Calculated properties

DFT-r2SCAN run on zinc-blende AlAs, +4.5% uniaxial strain along [001] finished: volume = 23 Å3/atom [experiment: unstrained AlAs (F-43m): volume 22.67 Å³/atom (diffraction)]
SCAN run on WMoIrPt in Pmm2, orthorhombic, +2% uniaxial strain along [001] finished: volume = 15 Å3/atom
DFT-r2SCAN run on Fe3SO6 in R3, rhombohedral, at 5 GPa finished: volume = 11 Å3/atom
DFT-r2SCAN run on BaTiO3 in I4/m, tetragonal finished: volume = 15 Å3/atom [experiment: BaTiO3 (R3m): volume 12.83 Å³/atom (diffraction)]
DFT-PBEsol run on GaAlP2 in R3m, rhombohedral finished: volume = 20 Å3/atom
DFT-r2SCAN run on ZnCdTe2 in P-4m2, tetragonal, +1.2% biaxial strain in the (001) plane finished: volume = 32 Å3/atom
DFT (LDA) run on body-centered cubic Ru finished: volume = 14 Å3/atom [experiment: Ru (P63/mmc): volume 13.57 Å³/atom (diffraction)]
DFT-PBEsol run on GeSi7 in Pmm2, orthorhombic finished: volume = 20 Å3/atom